Computed values

DFT-PBEsol run on MoCoGa(110) surface [No. 216], 9.8 Å film finished: surface energy γ = 2.75 J m-2
MACE-MPA-0 (machine-learned potential) run on SrCa5Se6 [No. 189] finished: bulk modulus B = 46 GPa
DFT-HSE06 run on SrLaNiO4(100) surface [No. 107], 7.6 Å film (remark: doubtful: it includes the strain energy of another functional's geometry) finished: surface energy γ = 1.03 J m-2
DFT-PBEsol run on FeCoAl2 [No. 123], under +2.25% of biaxial strain in the (001) plane finished: N(E) within ~0.4 eV of E_F = 0.810 states/eV per atom, spin polarization P close to the Fermi level = -39.29 %, maximum site-projected spin moment = 0.595 μ_B
DFT-HSE06 run on Ag5Se2S(100) surface [No. 44], 4.4 Å film finished: theoretical E_gap = 0.00 eV
DFT-HSE06 run on Ta11Ru [No. 12] finished: N(E) within ~0.4 eV of E_F = 0.845 states/eV per atom
DFT-r2SCAN run on LaHfAs2(10-10) surface [No. 166], 9.2 Å film finished: N(E) within ~0.2 eV of E_F = 0.524 states/eV per atom
HISS run on PdNiAu6(100) surface [No. 139], 10.1 Å film finished: theoretical E_gap = 0.00 eV
DFT-HSE06 run on GaAl5P5As [No. 6] finished: theoretical maximum gap around the Fermi energy = 2.103 eV, theoretical highest occupied to lowest unoccupied eigenvalue gap = 2.103 eV
HSEsol run on ScTiP [No. 129] finished: N(E) within ~0.2 eV of E_F = 0.665 states/eV per atom
DFT-r2SCAN run on Pd3AuSb8 [No. 148], In_Sb (next to 1 Au, 2 Pd and 1 Sb), 1 in 16 finished: ΔE_sub = 0.13 eV
HISS run on Pd5Bi2 [No. 2], Pd_Bi^0 (11-fold site), 28-atom cell finished: N(E) within ~0.4 eV of E_F = 0.355 states/eV per atom
DFT (LDA) run on ordered RuGe0.25Si0.75 [No. 123], Ga_Ge, 1 in 4 finished: N(E) within ~0.4 eV of E_F = 0.197 states/eV per atom
DFT-r2SCAN run on Sc2MnNiO6(010) surface [No. 14], 10.7 Å film (remark: not the ground state) finished: surface energy γ = 1.71 J m-2
TM run on MoSi7C8 [No. 119] finished: N(E) within ~0.4 eV of E_F = 0.149 states/eV per atom, spin polarization P close to the Fermi level = 25.04 %, maximum site-projected spin moment = 1.371 μ_B
DFT-r2SCAN run on MgPd4In3 [No. 139], Pd_In^0 (8-fold site), 32-atom cell finished: N(E) within ~0.4 eV of E_F = 0.350 states/eV per atom
DFT-PBEsol run on Sc4IrCu2Zn(10-10) surface [No. 166], 4.0 Å film finished: N(E) within ~0.2 eV of E_F = 0.998 states/eV per atom
r2SCAN+SOC run on TiPtAuCu(100) surface [No. 119], 7.8 Å film (remark: doubtful: it includes the strain energy of another functional's geometry) finished: surface energy γ = 1.94 J m-2
vdW-DF2 run on Mg2Au4Sn [No. 12] finished: N(E) within ~0.4 eV of E_F = 0.295 states/eV per atom
HISS run on CdSe [Pmmn], (100) surface, 4.3 Å film finished: CBM depth below vacuum = 3.64 eV [expt.: CdSe (P63mc): electron affinity = 4.95 eV (approximate value)]
DFT-HSE06 run on TiNiCu2(100) surface [No. 129], 9.2 Å film (remark: doubtful: it includes the strain energy of another functional's geometry) finished: surface energy γ = 2.19 J m-2
DFT-r2SCAN run on MgGa [No. 187] finished: N(E) within ~0.2 eV of E_F = 0.343 states/eV per atom, mean Fermi velocity ⟨v_F⟩ = 12.75 10⁵ m/s
DFT-HSE06 run on HfTa4C5 (tetratantalum hafnium pentacarbide) [No. 87], (100) slab, 10.6 Å film (remark: doubtful) finished: electron work function = 3.71 eV
DFT (LDA) run on ordered Mg0.5Cd0.5S0.5Se0.5(100) surface [No. 31], 4.2 Å film finished: CBM depth below vacuum = 3.71 eV
DFT-r2SCAN run on Sc3AlGe2Se2 [No. 139] finished: N(E) within ~0.4 eV of E_F = 0.263 states/eV per atom, G_H = 49.11 GPa, aggregate Young's modulus Y (VRH) = 122.5 GPa, E_mix (ref. Sc2GeSe and Al2GeSe, both P4/mmm) = 47.69 meV atom⁻¹, polycrystalline Poisson's ratio ν (Hill average) = 0.247, longitudinal sound velocity v_l (polycrystalline) = 5.576 km/s
HISS run on double perovskite caesium sodium bismuth chloride, S_Cl, 1 in 18 finished: theoretical maximum gap around the Fermi energy = 3.772 eV, total magnetic moment per cell = 1 μ_B, maximum site-projected spin moment = 0.814 μ_B [expt.: undoped Cs2NaBiCl6 (Fm-3m): optical gap = 3.1 eV (powder, diffuse reflectance)]
vdW-DF-C09 run on Sc2HfS4 [No. 65], V_S^0 (4-fold site), 28-atom cell finished: N(E) within ~0.4 eV of E_F = 0.445 states/eV per atom
DFT-HSE06 run on LaZnAl(001) surface [No. 12], 10.9 Å film (remark: doubtful: it includes the strain energy of another functional's geometry) finished: surface energy γ = 0.82 J m-2
optPBE-vdW run on Ca2RuSi2(010) surface [No. 12], 8.5 Å film finished: N(E) within ~0.2 eV of E_F = 0.484 states/eV per atom
DFT-r2SCAN run on In7P6As [No. 44], Ge_In (site 3 of 4), 1 in 14 (remark: doubtful) finished: ΔE_sub = 1.48 eV
DFT-r2SCAN run on Hf6VCN6 [No. 139], W_Hf (site 3 of 3), 8.33% W finished: unit-cell parameter a = 3.153 Å, c lattice constant = 31.69 Å, ⟨d⟩ from the doped site to its 6 NNs = 2.249 Å, change in average atomic volume = -0.819 %
DFT-r2SCAN run on Ni8AgCu4Sn3 [No. 47] finished: unit-cell parameter a = 3.836 Å, b-axis lattice constant = 6.953 Å, c lattice constant = 7.654 Å